Task: estimate the GGA-PBEsol result for Pt8Ni (I4/mmm).
Answer: atomic volume 15 Å3/atom

Q: What does r²SCAN give for Mg2Pb3S3Se2 (Imm2)?
A: The atomic volume is 24 Å3/atom.

Q: What does GGA-PBEsol give for Zr3Pb3C4Ge2 (Pmm2)?
A: The atomic volume is 21 Å3/atom.

Task: estimate the LDA result for GaAlBP3 (Cm).
Answer: atomic volume 17 Å3/atom

Task: estimate the GGA-PBEsol result for Fe7TlN2 (P4/mmm).
Answer: atomic volume 11 Å3/atom

Task: estimate the PET-OMat-S (machine-learned potential) result for Fe10CoPt (P-1).
Answer: atomic volume 12 Å3/atom

Task: estimate the r²SCAN result for UNi2Ge2 (I4/mmm) (remark: not the ground state; doubtful).
Answer: atomic volume 16 Å3/atom
In experiments on it, the volume is 15.96 Å³/atom (diffraction).

Q: What does TM give for In4BiAs2Sb (P-4m2)?
A: The atomic volume is 32 Å3/atom.

Task: estimate the GGA-PBEsol result for In3Ga4SbAs6 (R3m) (ε_biax = +2% in the (0001) plane).
Answer: atomic volume 27 Å3/atom

Task: estimate the LDA result for BeCu2SiS4 (Aem2).
Answer: atomic volume 16 Å3/atom

Task: estimate the B1WC result for HgTe (F-43m) (-2% biaxial strain in the (110) plane).
Answer: atomic volume 33 Å3/atom
Experiment gives unstrained HgTe (F-43m) a volume of 33.85 Å³/atom (diffraction).

Task: estimate the GGA-PBEsol result for R-Nb2O5.
Answer: atomic volume 14 Å3/atom
In the lab, Nb2O5 (C2/m) shows a volume of 14.64 Å³/atom (diffraction).